Calculated properties

[hybrid DFT (HSE06)] Sr2Cu2MgO2Se2 (I4/mmm): calculated smallest valence-to-conduction band gap at the same k-point = 2.381 eV, harmonic mean of the directional hole effective masses = 0.593 m_0, G_Hill = 48.48 GPa, Hill-averaged Young's modulus = 119.8 GPa, elastic stiffness constant C11 = 165.0 GPa, elastic stiffness constant C12 = 56.08 GPa
[r2SCAN+rVV10] Lu2Si2O7 (C2/m), at 8 GPa: calculated smallest valence-to-conduction band gap at the same k-point = 5.289 eV [measured: Lu2Si2O7 (C2/m) at ambient pressure: optical gap 7.15 eV (10 K, exciton peak in synchrotron VUV luminescence excitation)]
[DFT (PBEsol)] GaAl6Sb7 (I-4m2): calculated smallest valence-to-conduction band gap at the same k-point = 0.890 eV
[DFT (LDA)] SiC (P-6m2), -0.5% uniaxial deformation along [11-20]: calculated smallest valence-to-conduction band gap at the same k-point = 1.819 eV [measured: unstrained SiC (3C, F-43m): smallest direct gap 6.0 eV (298 K)]
[SCAN] ordered CdGeP1.5Sb0.5 (C2): calculated smallest valence-to-conduction band gap at the same k-point = 0.500 eV
[DFT (PBEsol)] CdIn4P4S (R3m): calculated smallest valence-to-conduction band gap at the same k-point = 0.461 eV
[WC] ordered Mg0.5Zn0.25Cd0.25Te (Pm): calculated smallest valence-to-conduction band gap at the same k-point = 1.364 eV
[DFT (PBEsol)] InGa2Al3As6 (P3m1): calculated smallest valence-to-conduction band gap at the same k-point = 0.343 eV
[SCAN0] AgCaCoH6 (F-43m): calculated smallest valence-to-conduction band gap at the same k-point = 5.878 eV
[DFT (r2SCAN)] Cu2InScO4 (P2/m): calculated smallest valence-to-conduction band gap at the same k-point = 1.717 eV
[hybrid DFT (HSE06)] RbNa2BN2 (I4/mmm), cell parameters taken from KNa2BN2: calculated smallest valence-to-conduction band gap at the same k-point = 3.905 eV
[sX-LDA] wurtzite BeO (P63mc): calculated smallest valence-to-conduction band gap at the same k-point = 9.378 eV [measured: band gap 10.59 eV (ground-state structure, not zinc-blende; at Γ)]